Simulation summary

With optB88-vdW, we obtain for 1T-CrTe2 a longitudinal velocity of sound of 3.07 km/s, a shear wave velocity of 1.63 km/s and a Debye temperature (ΘD) of 179 K.
Calculations on B3 AlSb with PBE+D3 yield a longitudinal velocity of sound of 4.70 km/s, a shear wave velocity of 2.64 km/s and a Debye temperature (ΘD) of 282 K. When AlSb (F-43m) is measured, the longitudinal speed of sound is 4.91 km/s, the transverse speed of sound is 2.84 km/s and the Debye temperature is 292 K.
Calculations on marcasite-type FeSe2 in Pnnm, no. 58 with rVV10 yield a longitudinal velocity of sound of 5.71 km/s, a shear wave velocity of 3.51 km/s and a Debye temperature (ΘD) of 443 K. Experiment gives it a Debye temperature of 366 K (calorimetric).
Calculations on Pd2Si in P-62m with GGA-PBE yield a longitudinal velocity of sound of 5.13 km/s, a shear wave velocity of 2.31 km/s and a Debye temperature (ΘD) of 311 K. In the lab, Pd2Si (P-62m) shows a Debye temperature of 337 K (calorimetric, low-temperature specific heat).
Calculations on Ta in Im-3m with r2SCAN+rVV10 yield a longitudinal velocity of sound of 4.22 km/s, a shear wave velocity of 2.02 km/s and a Debye temperature (ΘD) of 259 K. In the lab, it shows a longitudinal speed of sound of 4240 m/s (bcc (A2)), a transverse speed of sound of 2040 m/s (polycrystal) and a Debye temperature of 240 K (low-temperature value).
Calculations on marcasite-type RuSb2 in Pnnm, no. 58 with r²SCAN yield a longitudinal velocity of sound of 5.24 km/s, a shear wave velocity of 3.15 km/s and a Debye temperature (ΘD) of 370 K. Experimentally, it has a Debye temperature of 359 K (single crystal, calorimetric, specific heat).
Calculations on cubic pyrochlore Cd2Re2O7 with r²SCAN yield a longitudinal velocity of sound of 5.82 km/s, a shear wave velocity of 3.19 km/s and a Debye temperature (ΘD) of 460 K. Experimentally, it has a Debye temperature of 458 K.
With vdW-DF-cx, we obtain for phenakite-type Li2MoO4 a longitudinal velocity of sound of 4.57 km/s, a shear wave velocity of 2.27 km/s and a Debye temperature (ΘD) of 311 K.
With MS2, we obtain for hcp Tc a longitudinal velocity of sound of 6.63 km/s, a shear wave velocity of 3.43 km/s and a Debye temperature (ΘD) of 472 K. In experiments on it, the longitudinal speed of sound is 6220 m/s (hcp, polycrystal, 298 K), the transverse speed of sound is 3270 m/s (hcp, polycrystal, 298 K) and the Debye temperature is 411 K (A3).
Calculations on Ti3SiC2 in P63/mmc with OFR2 yield a longitudinal velocity of sound of 9.19 km/s, a shear wave velocity of 5.62 km/s and a Debye temperature (ΘD) of 808 K. Experiment gives it a longitudinal speed of sound of 9100 m/s, or 9.1 km/s (312 MAX phase), a transverse speed of sound of 5.61 km/s (polycrystal) and a Debye temperature of 663 K (312 MAX phase, calorimetric).
With LDA, we obtain for CdO in Fm-3m, no. 225 a longitudinal velocity of sound of 5.21 km/s, a shear wave velocity of 2.46 km/s and a Debye temperature (ΘD) of 356 K. Experimentally, it has a Debye temperature of 255 K (NaCl structure, diffraction, divalent-ion scattering factors, X-ray Debye-Waller factors).
Calculations on Ir3Ge7-type Mo3Sb7 with OFR2 yield a longitudinal velocity of sound of 4.76 km/s, a shear wave velocity of 2.54 km/s and a Debye temperature (ΘD) of 301 K. In the lab, it shows a Debye temperature of 283 K (polycrystal, calorimetric, relaxation calorimetry).
Calculations on beta-PbF2 with optB88-vdW yield a longitudinal velocity of sound of 3.65 km/s, a shear wave velocity of 1.71 km/s and a Debye temperature (ΘD) of 220 K. Experiment gives it a longitudinal speed of sound of 3.407 km/s (fluorite, single crystal, 298 K, Hill average of single-crystal constants, resonance), a transverse speed of sound of 1.7 km/s (fluorite, 298 K, Hill average of single-crystal elastic constants, resonance) and a Debye temperature of 221.2 K (fluorite, 300 K, from elastic constants, from room-temperature elastic constants, Hill average, ultrasonic pulse).
With LAK, we obtain for alpha-Dy a longitudinal velocity of sound of 3.25 km/s, a shear wave velocity of 1.96 km/s and a Debye temperature (ΘD) of 198 K. Experimentally, Dy (P63/mmc) has a longitudinal speed of sound of 3000 m/s (hcp), a transverse speed of sound of 1720 m/s, or 1.72 km/s and a Debye temperature of 158 K (298 K, calorimetric).
Calculations on zhangpeishanite (BaClF) with rVV10 yield a longitudinal velocity of sound of 4.10 km/s, a shear wave velocity of 2.13 km/s and a Debye temperature (ΘD) of 248 K.
Calculations on shandite Co3Sn2S2 with rVV10 yield a longitudinal velocity of sound of 4.87 km/s, a shear wave velocity of 2.72 km/s and a Debye temperature (ΘD) of 355 K.
Calculations on rock-salt NbC in Fm-3m with RPBE yield a longitudinal velocity of sound of 8.53 km/s, a shear wave velocity of 5.10 km/s and a Debye temperature (ΘD) of 743 K. When it is measured, the Debye temperature is 740 K (NaCl type, from elastic constants).
With GGA-PBE, we obtain for Eu2O2(SO4) in C2/c, no. 15 a longitudinal velocity of sound of 4.88 km/s, a shear wave velocity of 2.43 km/s and a Debye temperature (ΘD) of 346 K. In the lab, it shows a Debye temperature of 360 K (powder, calorimetric, common value for Y, La, Eu compounds, ±50 K).
Calculations on CrSb2 in Pnnm, no. 58 with r²SCAN yield a longitudinal velocity of sound of 4.28 km/s, a shear wave velocity of 2.56 km/s and a Debye temperature (ΘD) of 293 K. As measured, CrSb2 (Pnnm) has a Debye temperature of 281 K (orthorhombic marcasite, single crystal, calorimetric, heat capacity).
With r2SCAN+rVV10, we obtain for zinc-blende BP in F-43m a longitudinal velocity of sound of 11.6 km/s, a shear wave velocity of 7.64 km/s and a Debye temperature (ΘD) of 1096 K. In the lab, BP (F-43m) shows a Debye temperature of 985 K.
With GGA-PBE, we obtain for Fe2As in P4/nmm, no. 129 a longitudinal velocity of sound of 4.80 km/s, a shear wave velocity of 2.04 km/s and a Debye temperature (ΘD) of 291 K. In experiments on it, the Debye temperature is 296 K (polycrystal, calorimetric, low-temperature specific heat).
With revPBE+D3, we obtain for NdAlGe in I41md a longitudinal velocity of sound of 5.15 km/s, a shear wave velocity of 3.12 km/s and a Debye temperature (ΘD) of 368 K.
With r2SCAN+rVV10, we obtain for A15 V3Ga in Pm-3n a longitudinal velocity of sound of 5.89 km/s, a shear wave velocity of 3.18 km/s and a Debye temperature (ΘD) of 441 K. In the lab, it shows a Debye temperature of 310 K (0 K, calorimetric, argon-quenched from 1250 °C).
With optB86b-vdW, we obtain for NaTl-type LiIn a longitudinal velocity of sound of 3.13 km/s, a shear wave velocity of 1.45 km/s and a Debye temperature (ΘD) of 156 K.
With optB86b-vdW, we obtain for full-Heusler Ni2HfSn in Fm-3m, no. 225 a longitudinal velocity of sound of 4.52 km/s, a shear wave velocity of 2.11 km/s and a Debye temperature (ΘD) of 281 K. In the lab, it shows a Debye temperature of 280 K (Heusler).
Calculations on α-Bi2Te3 with vdW-DF3-opt2 yield a longitudinal velocity of sound of 2.70 km/s, a shear wave velocity of 1.58 km/s and a Debye temperature (ΘD) of 154 K. In the lab, Bi2Te3 (R-3m) shows a longitudinal speed of sound of 2.8 km/s (polycrystal, 300 K, resonant ultrasound), a transverse speed of sound of 1.55 km/s (polycrystal, 300 K, resonant ultrasound) and a Debye temperature of 162 K (calorimetric, low-temperature specific heat).
Calculations on cubic VO with r2SCAN+D3 yield a longitudinal velocity of sound of 7.54 km/s, a shear wave velocity of 4.19 km/s and a Debye temperature (ΘD) of 621 K. In the lab, it shows a Debye temperature of 614 K.
Calculations on half-Heusler ZrCoSb in F-43m with BLYP yield a longitudinal velocity of sound of 5.23 km/s, a shear wave velocity of 2.97 km/s and a Debye temperature (ΘD) of 362 K. In the lab, it shows a longitudinal speed of sound of 5.488 km/s (half-Heusler, ceramic), a transverse speed of sound of 3.144 km/s (half-Heusler, ceramic) and a Debye temperature of 392 K (polycrystal, from elastic constants, from speeds of sound).
Calculations on L12 Cu3Au with MS2 yield a longitudinal velocity of sound of 4.43 km/s, a shear wave velocity of 2.15 km/s and a Debye temperature (ΘD) of 304 K. Experimentally, it has a Debye temperature of 285 K (ordered L1_2, calorimetric).
With RPBE, we obtain for Mn3Sn in P6_3/mmc, no. 194 a longitudinal velocity of sound of 4.37 km/s, a shear wave velocity of 2.63 km/s and a Debye temperature (ΘD) of 346 K.
With r2SCAN+U, we obtain for rutile-type NiF2 a longitudinal velocity of sound of 6.16 km/s, a shear wave velocity of 2.99 km/s and a Debye temperature (ΘD) of 436 K. Experimentally, it has a longitudinal speed of sound of 6.147 km/s (rutile, 300 K, isotropic Hill average from single-crystal elastic constants, ultrasonic pulse), a transverse speed of sound of 3.088 km/s (rutile, 300 K, isotropic Hill average from single-crystal elastic constants, ultrasonic pulse) and a Debye temperature of 459 K (single crystal, from elastic constants).
With GGA-PBEsol, we obtain for Na in Im-3m, no. 229 a longitudinal velocity of sound of 3.35 km/s, a shear wave velocity of 1.66 km/s and a Debye temperature (ΘD) of 154 K. Experiment gives it a longitudinal speed of sound of 3.31 km/s (293 K), a transverse speed of sound of 1.7 km/s (293 K) and a Debye temperature of 158 K (low temperature limit).